Computed values

* orthorhombic Zn6Ti5Mg (Immm): r2SCAN meta-GGA ρλ figure of merit along the worst transport axis 61.1 ×10⁻¹⁶ Ω m²
* tetragonal MgSO4 (I41/amd): HSE06 hybrid DFT calculated band gap 7.9 eV
* tetragonal Pt6NiMg (P4/mmm): r2SCAN meta-GGA per-atom electron population of the occupied Ni(3d) states 8.7, normalized first moment of the occupied Ni 3d projected density of states about EF -2.05 eV, per-atom electron population of the occupied Pt(5d) states 9.0, normalized first moment of the occupied Pt 5d projected density of states about EF -3.49 eV
* rhombohedral ZnAu4MgSc2 (R-3m): r2SCAN meta-GGA modulus of the magnesium nuclear quadrupole coupling e²Qq/h 0.724 MHz, max. NQR freq. (Mg) 0.217 MHz, principal component of the electric field gradient at the zinc site 0.34 ×10²¹ V/m², EFG asymmetry parameter η at the Zn site 0.00, modulus of the zinc nuclear quadrupole coupling e²Qq/h 0.992 MHz, max. NQR freq. (Zn) 0.298 MHz
* orthorhombic BiPd3Ba (Imma): r²SCAN+rVV10 ρλ figure of merit along the worst transport axis 26.9 ×10⁻¹⁶ Ω m²
* trigonal PtRb2C2 (P-3m1): r2SCAN meta-GGA ⟨q_Bader⟩(Rb) 0.79 e, ⟨q_Bader⟩(Pt) -0.37 e, ⟨q_Bader⟩(C) -0.61 e
* BaSeO3 (R3c): r²SCAN shifted to the HSE06 gap E_onset (direct absorption, α = 1/μm) 4.88 eV, calculated E_onset − Eg 0.01 eV, E_onset (direct absorption, α = 10/μm) 5.41 eV, direct optical absorption coefficient α at λ = 589 nm 0.00 per μm, ideal solar conversion efficiency of a 0.5 micron thick PV cell without phonon-assisted absorption 0.0 %
* SrMg5Sn2 (Immm): r2SCAN meta-GGA average volume per atom 27 Å³/atom
* CaB4Se7 (Pmn21): r2SCAN meta-GGA me* 0.65 m_e
* hexagonal Lu5Ge3 (P63/mcm): r2SCAN meta-GGA E_f -0.9 eV per atom; vs expt.: formation enthalpy = -744.8 kJ/mol (298.15 K)
* SrPd4Sn2 (I4/mcm): r2SCAN meta-GGA L* (CIELAB colour) 75, a* 3, b* value 17, C* (CIELAB color) 17
* tetragonal Bi4Pt2Sr (P42/mnm): r²SCAN+rVV10 modulus of the bismuth nuclear quadrupole coupling e²Qq/h 239 MHz, max. NQR freq. (Bi) 39.6 MHz
* TaFePd14 (P4/mmm): r2SCAN meta-GGA magnetisation μ0M 0.23 T, Fermi-level spin polarization -26 %
* monoclinic Cu3Pt4 (C2/m): r2SCAN meta-GGA reflectivity (450 nm) 64 %, reflectivity (550 nm) 68 %, reflectivity (633 nm) 71 %, reflectivity (650 nm) 72 %
* monoclinic Zn11CuMg17 (Cm): r2SCAN meta-GGA ⟨q_Bader⟩(Mg) 1.41 e, ⟨q_Bader⟩(Cu) -2.55 e, ⟨q_Bader⟩(Zn) -1.94 e
* tetragonal InZn3Ag4Ba2 (P-4m2): r2SCAN meta-GGA (remark: metallic, and in good metals electrons carry most of the heat) K/G 4.73, speed of longitudinal sound waves 3.05 km/s, sound velocity vT (shear mode) 1.24 km/s, mean sound speed 1.40 km/s, Debye temperature TD 144 K, κ_min 0.37 W/(m K)
* rhombohedral SnNbP3O12 (R3c): r2SCAN meta-GGA electron effective mass for density of states calculations 6.6 m_e, Nc at 300 K 4.2e+20 cm^-3, CB1–CB2 separation 0.02 eV, mh 4.8 m_e, DOS effective mass m*_DOS (holes) 3.7 m_e, effective valence band density of states (300 K) 1.8e+20 cm^-3
* monoclinic Pd8NbTa2 (C2/m): r2SCAN meta-GGA E_f -0.4 eV per atom
* tetragonal Rh2NdGe2 (I4/mmm): r2SCAN meta-GGA ε″ (interband, 3 eV) 11, ε″ (interband, 5 eV) 9.0
* La4NiAu (P21/m): r2SCAN meta-GGA ρλ figure of merit along the worst transport axis 35.4 ×10⁻¹⁶ Ω m²
* Ba3MgGe2 (Ibam): HSE06 hybrid DFT calculated direct band gap 0.45 eV, calculated band gap with SOC 0.45 eV, calculated smallest same-k valence-to-conduction gap with SOC 0.45 eV
* MnPaF6 (R-3): r²SCAN+U site-resolved magnetic moment (Mn) 4.27 Bohr magnetons, site-resolved magnetic moment (Pa) 0.82 Bohr magnetons
* cubic Ir4MgCa (F-43m): r2SCAN meta-GGA magnetic moment per atom 0.2 μB per atom
* monoclinic SnUIn2Se4 (P2/m): HSE06 hybrid DFT calculated band gap 0.6 eV